First-principles data

Calculations on orthorhombic AuGdOS (space group Cmme, No. 67) with GGA-PBEsol yield a magnetization M of 1.75 μ_B/atom.
With MS1, we obtain for cubic ZnIrBa2O6 (space group Fm-3m, No. 225) a maximum site-projected spin moment of 1.504 μ_B.
With rev-vdW-DF2, we obtain for monoclinic GaCrSe3 (space group P21/m, No. 11) (AFM, alternating (010) planes) a computed electronic band gap of 0.42 eV.
Calculations on rhombohedral InCa2SbO6 (space group R3, No. 146) with PBEsol+D3(BJ) yield a directional harmonic mean hole mass ⟨1/mh*⟩⁻¹ of 3.972 m0.
With r²SCAN, we obtain for rhombohedral BiAg3Rb2KSb (space group R3m, No. 160) a directional harmonic mean hole mass ⟨1/mh*⟩⁻¹ of 0.748 m0, a Voigt–Reuss–Hill shear modulus of 7.23 GPa, an aggregate Young's modulus Y (VRH) of 19.21 GPa, an elastic stiffness constant C11 of 31.70 GPa and an elastic stiffness constant C12 of 11.60 GPa.
Calculations on V9O17 (space group P-1) with r²SCAN yield a lattice constant a of 5.413 Å, a b-axis length of 6.989 Å, a unit-cell parameter c of 14.51 Å and a ρ of 4.714 g/cm3. In experiments on it, a = 5.422, b = 7.014, c = 14.525 Å (single crystal, single-crystal X-ray diffraction, on the paper's own axes).
With DFT-LDA, we obtain for cubic RuNbLiGe (space group F-43m, No. 216) a frequency of the lowest Γ-point optical mode (negative values denote imaginary frequencies) of 197.4 cm-1.
Calculations on C5H4N2O2 (space group P21/m) (-3% uniaxial strain along [010]) with DFT-LDA yield a computed electronic band gap of 2.65 eV.
With LAK, we obtain for orthorhombic Ti4CN (space group Cmmm, No. 65) a computed electronic band gap of 0.00 eV.
With r²SCAN, we obtain for Zr2VAg (space group P4/mmm) a volume of 19.2 Å^3/atom.
With r2SCAN+rVV10, we obtain for triclinic C4H10Br2CuN10 (space group P-1, No. 2) (remark: doubtful) an average electron effective mass of 6.04 m0.
With GGA-PBEsol, we obtain for tetragonal AgSc2 (space group I4/mmm, No. 139) an enthalpy of formation of -0.15 eV atom⁻¹.
With HSE06+D3, we obtain for rhombohedral SiCl3 (space group R-3, No. 148) an average electron effective mass of 1.63 m0.
With rSCAN, we obtain for hexagonal Ni2Ge (space group P63/mmc, No. 194) (-0.8% uniaxial deformation along [11-20]) a computed electronic band gap of 0.00 eV.
Calculations on Ca2N2S (space group C2/c) with r²SCAN yield a density of states within about 0.4 eV of the Fermi energy of 0.508 states/eV per atom.
Calculations on tetragonal InAgSr6 (space group I4/mmm, No. 139) (+0.75% uniaxial deformation along [110]) with r²SCAN yield a mean lateral strain ε_lat of -0.222 %.
Calculations on Ti3HfCN3 (space group P4/mmm) with GFN1-xTB (tight binding) yield a volume of 9.7 Å^3/atom.
Calculations on monoclinic C10H5F5Fe (space group P21/m, No. 11) (3 GPa) with r2SCAN+D3(BJ) yield a volume of 9.1 Å^3/atom. In experiments on C10H5F5Fe (P21/m) at ambient pressure, the volume is 10.81 Å³/atom (100 K, diffraction).
With r2SCAN+D3(BJ), we obtain for orthorhombic CSe2 (space group Cmce, No. 64) a volume of 28.8 Å^3/atom.
With GGA-PBEsol, we obtain for cubic AgIr (space group Pm-3m, No. 221) a density of states within about 0.2 eV of the Fermi energy of 1.678 states/eV per atom and an average electron speed at the Fermi level of 3.431 10⁵ m/s.
With HSE, we obtain for rhombohedral RhLaH6 (space group R-3m, No. 166) an elastic stiffness constant C13 of 36.85 GPa, an elastic stiffness constant C33 of 110.5 GPa, an elastic stiffness constant C44 of 40.76 GPa, a Poisson's ratio from the Hill-averaged bulk and shear moduli of 0.227, a polycrystalline P-wave velocity of 4.850 km s⁻¹ and a vt (polycrystal) of 2.882 km s⁻¹.
Calculations on rhombohedral SrGeF (space group R-3m, No. 166) (shear strain of +4.5% between the [1-100] and [11-20] directions) with PBEsol+D3 yield a directional harmonic mean hole mass ⟨1/mh*⟩⁻¹ of 0.891 m0, an energy difference ΔE with respect to the unstrained lattice of 4.628 meV/atom and a shearing stress (τ) of 1.627 GPa.
Calculations on Ti2AgAl3 (space group P63/mmc) with PET-OMat-S (machine-learned potential) yield a volume of 16.5 Å^3/atom.
With DFT-LDA, we obtain for HfNbAg (space group I4mm) (on the lattice of HfZrAg) a density of states within about 0.2 eV of the Fermi energy of 1.376 states/eV per atom and an average electron speed at the Fermi level of 2.540 10⁵ m/s.